Calculated properties

PBE run on Ba2 Bi1 Nb1 O6 (Fm-3m) finished: K_0 = 124 GPa
PET-OMAD-S (machine-learned potential) run on Al1 In1 Te3 (R-3) finished: K_0 = 51 GPa
PET-OMat-S (machine-learned potential) run on PbSi2N4 (I-42d) finished: K_0 = 173 GPa
MACE-MPA-0 (machine-learned potential) run on Hg1 Se2 Zn1 (P2) finished: K_0 = 48 GPa
MACE-MPA-0 (machine-learned potential) run on Ge1 Li1 N1 O1 (Pca21) finished: K_0 = 83 GPa
SevenNet-l3i5 (machine-learned potential) run on CoFeB2 (Amm2) finished: K_0 = 278 GPa
SevenNet-0 (machine-learned potential) run on BaSrSnTiO6 (Pmmm) finished: K_0 = 153 GPa
PBEsol run on half-Heusler ThPtSn finished: K_0 = 120 GPa
PBE run on HgO (R3m) finished: K_0 = 80 GPa [measured: HgO (Pnma): bulk modulus = 44 GPa (powder, high-pressure X-ray diffraction)]
PBEsol run on GeSi7 (Amm2) finished: K_0 = 91 GPa
PBE run on TiSiO4 (P-421m), on the lattice of GeSiO4 finished: K_0 = 291 GPa
PBE run on cubic cesium lead chloride (Pm-3m) finished: K_0 = 22 GPa [measured: bulk modulus = 20.5 GPa (cubic perovskite, 323 K, adiabatic, from single-crystal constants, pulse ultrasonic elastic constants)]
PET-OMat-S (machine-learned potential) run on Ag3 Ni3 Sn2 (Pmm2) finished: K_0 = 103 GPa
SevenNet-l3i5 (machine-learned potential) run on Al (Fm-3m) finished: K_0 = 76 GPa [measured: bulk modulus = 72.2 GPa (isothermal)]
PET-MAD-S 1.6 (machine-learned potential) run on Al1 B1 Ga1 Sb3 (P3m1) finished: K_0 = 60 GPa
MACE-MPA-0 (machine-learned potential) run on VCoNiSi6 (I4mm) finished: K_0 = 143 GPa
PET-OMAD-S (machine-learned potential) run on BVO (Cmmm) finished: K_0 = 158 GPa [measured: BiVO4 (C2/c): bulk modulus = 150 GPa]
r2SCAN run on AuCu3-type YIn3 (Pm-3m) finished: K_0 = 60 GPa
PET-OMat-S (machine-learned potential) run on W3Hf2Si10 (C2/m) finished: K_0 = 172 GPa
SevenNet-0 (machine-learned potential) run on Ge2 Ni1 Pt3 Si2 (Pm) finished: K_0 = 144 GPa
PBEsol run on As3 Ga4 Sb1 (Amm2) finished: K_0 = 64 GPa
MEAM (force field) run on α′-CoFe finished: K_0 = 215 GPa [measured: bulk modulus = 188 GPa (300 K)]
PBE run on Ba2 Hf1 O6 Zr1 (P4/mmm) finished: K_0 = 154 GPa
SevenNet-l3i5 (machine-learned potential) run on Ge1 Hf2 O8 Si1 (C2/m) finished: K_0 = 222 GPa
LDA run on indium bismuthide (P63/mmc) finished: K_0 = 53 GPa
PET-OMat-S (machine-learned potential) run on cubic PbTiO3 (Pm-3m) finished: K_0 = 170 GPa [measured: PbTiO3 (tetragonal perovskite, P4mm): bulk modulus = 88 GPa (single crystal, Brillouin light scattering)]
MACE-MPA-0 (machine-learned potential) run on Mn1 Ni1 S2 (Fd-3m) finished: K_0 = 80 GPa
PET-MAD-S 1.6 (machine-learned potential) run on Cd2 Ge1 Hf1 O6 (R3) finished: K_0 = 161 GPa
PBE run on Cd1 Mg2 S4 Zn1 (I-42m) finished: K_0 = 58 GPa
PET-OMat-S+D3(BJ) (machine-learned potential) run on Bi1 P1 Se1 Te2 (R3m) finished: K_0 = 45 GPa
r2SCAN run on β-lithium aluminide (Fd-3m) finished: K_0 = 49 GPa
PBEsol run on In3P2As (Imm2) finished: K_0 = 63 GPa